DFT results

Q: What does rev-vdW-DF2 give for BSb in P6_3/mmc, no. 194 (remark: doubtful)?
A: The c is 7.729 angstrom.

Task: estimate the DFT-PBEsol result for CeRu2Si2 in I4/mmm, no. 139 ((100) biaxial strain, ε = -1%).
Answer: c 9.506 angstrom, crystal density 8.070 g/cm³, mean NN distance 2.512 angstrom, minimum first-shell coordination distance d_min of Ru 2.359 angstrom, distance from ruthenium to the furthest atom in its first coordination sphere 2.372 angstrom and strain perpendicular to the (100) plane 0.952 %
As measured, unstrained CeRu2Si2 (I4/mmm) has a = 4.185, c = 9.794 Å (diffraction).

Task: estimate the DFT-PBE result for ordered ZnTe0.5Se0.5 in P-4m2, no. 115 ((100) biaxial strain, ε = +1%).
Answer: c 5.999 angstrom, crystal density 5.222 g/cm³, mean NN distance 2.560 angstrom, minimum first-shell coordination distance d_min of Se 2.526 angstrom, distance from selenium to the furthest atom in its first coordination sphere 2.540 angstrom and strain perpendicular to the (100) plane -0.628 %

Q: What does DFT-PBE give for MgCo6Ge6 in P6/mmm, no. 191 ((10-10) biaxial strain, ε = -1%)?
A: The c is 7.637 angstrom, the crystal density is 7.988 g/cm³, the mean NN distance is 2.427 angstrom, the minimum first-shell coordination distance d_min of Co is 2.399 angstrom, the distance from cobalt to the furthest atom in its first coordination sphere is 2.625 angstrom and the strain perpendicular to the (10-10) plane is 0.637 %.
In experiments on unstrained MgCo6Ge6 (P6/mmm), a = 5.071, c = 7.745 Å (diffraction).

Q: What does DFT-PBEsol give for Pb2HfRuO6 in I4/m, no. 87 ((110) biaxial strain, ε = -2.4%)?
A: The c is 7.878 angstrom, the crystal density is 10.54 g/cm³, the mean NN distance is 2.083 angstrom, the minimum first-shell coordination distance d_min of Hf is 2.008 angstrom, the distance from hafnium to the furthest atom in its first coordination sphere is 2.093 angstrom and the strain perpendicular to the (110) plane is 1.625 %.

Task: estimate the DFT-PBEsol result for Al3P2As in P3m1 (+1.5% biaxial strain in the (10-10) plane).
Answer: c 9.741 angstrom, crystal density 2.782 g/cm³, mean NN distance 2.398 angstrom, minimum first-shell coordination distance d_min of P 2.391 angstrom, distance from phosphorus to the furthest atom in its first coordination sphere 2.405 angstrom and strain perpendicular to the (10-10) plane -1.021 %

Task: estimate the DFT-PBE result for Ba2SrTi3O9 in P4mm, no. 99 ((100) biaxial strain, ε = +1.5%).
Answer: c 12.63 angstrom, crystal density 5.383 g/cm³, mean NN distance 2.082 angstrom, minimum first-shell coordination distance d_min of Sr 2.672 angstrom, distance from strontium to the furthest atom in its first coordination sphere 3.007 angstrom and strain perpendicular to the (100) plane -1.023 %

Task: estimate the DFT-PBE result for FeRuCo3Ni3 in P-4m2, no. 115 (-1% axial strain in the [100] direction).
Answer: c 7.077 angstrom, crystal density 9.285 g/cm³, mean NN distance 2.497 angstrom, minimum first-shell coordination distance d_min of Ru 2.527 angstrom, distance from ruthenium to the furthest atom in its first coordination sphere 2.559 angstrom and mean lateral strain ε_lat 0.378 %